Simulation summary

crystal	space group	case	experiment	method	remark	result
Ba2LuAgO4	P4/mmm	-	-	r²SCAN	-	binding energy of a hydrogen-like donor 52.2 meV; orbital radius of a hydrogen-like donor 5.2 Å; static permittivity that screens a point charge 31.4
SnSCNF	Pnma	interstitial Ag atom (Ag(i))	-	r2SCAN+rVV10, against HSE06's band edges	-	defect's donor level, below the conduction-band bottom 1.61 eV; defect's acceptor level, above the valence-band top 1.95 eV; defect's deepest level, from the nearer band edge 1.61 eV
AlFeHf	Amm2	-	-	r²SCAN	the magnetic order is undecided	largest atomic moment 2.41 μB; magnetisation 0.00 T; size of the spin polarisation at Fermi level 0.00 %; lead of parallel spins over the best other order -8 meV per magnetic atom
paraelectric NbLiO3	-	-	NbLiO3 (R3c): band gap = 4.0 eV (approximate value)	HSE06	-	computed band gap 4.0 eV
In3Ir2Sc3	P-62m	-	-	r2SCAN+rVV10	-	volume 19 Å³ per atom
Al3MnY2	R-3m	-	-	r²SCAN	-	shear modulus 61 GPa; Young's modulus 146 GPa
RhLaGe	I41md	no spin	-	r²SCAN	-	density 7.69 g/cm³; cohesive energy 5.38 eV/atom; states at Fermi level 0.549 per eV per atom
Zn2CaTe3	Cc	-	-	r2SCAN+rVV10	-	computed least direct gap 2.01 eV
TiS3 (10-2) surface	P21/m	-	-	r2SCAN+rVV10	-	surface energy 0.4 J/m²
CdCuAgGeSe4	I-4	interstitial S atom (S(i))	-	the study of a defect (r2SCAN, against HSE06's band edges)	-	defect's formation energy in mid-gap, under the growth that favours it 2.13 eV; interstitial's formation energy in mid-gap, from its element 1.43 eV
Aurivillius-phase Nb2Bi2SrO9	Cmc21	-	-	an optimally tuned hybrid (PBE-based)	-	tuned share of exact exchange at short range 23.3 %; spread of the Wannier function that it's tuned on 1.30 Å²
V2UO6 (10-11) surface	P-31m	-	-	r²SCAN	-	adsorption energy of whole CH4 in r2SCAN -0.20 eV
columbite-type V2ZnO6	-	-	V2ZnO6 (C2/m): smallest direct gap = 2.6 eV (powder, diffuse reflectance)	HSE06	-	computed least direct gap 3.52 eV
CoDySi	Pnma	-	-	r²SCAN	-	density 8.33 g/cm³; energy above competing phases 44 meV/atom; states at Fermi level 0.67 per eV per atom
Na2MgTe2	Ibam	(010) surface	-	r²SCAN	-	surface energy 0.2 J/m²
Hf15CaO31	P1	-	-	r²SCAN	-	shear modulus 94 GPa; Young's modulus 245 GPa
Ga9Cu5Se16	P-4m2	-	-	r²SCAN	-	formation energy -0.6 eV per atom
Sn8Ge15RuO48	P1	-	-	r²SCAN	-	largest atomic moment 0.97 μB; magnetisation 0.02 T
olivine ZnLu2S4	-	-	-	r²SCAN	-	net magnetic moment 0.0 μB per atom
Al5Cu24	I-43m	-	-	r²SCAN	-	formation energy -0.1 eV per atom
InBiS3 (010) surface	Cmc21	-	-	the study of adsorption in HSE06+D4 (starting from r2SCAN+rVV10's structures)	-	adsorption energy of H by HSE06+D4 1.15 eV
RbMo3Te3	P63/m	-	-	r²SCAN	-	formation energy -0.6 eV per atom
ZrHf5N3 (010) surface	C2/m	-	-	r²SCAN	-	work function 3.6 eV
Ag2ZnSnTe4	I-4	-	-	HSE06	-	computed least direct gap 0.85 eV; computed band gap with spin-orbit coupling 0.62 eV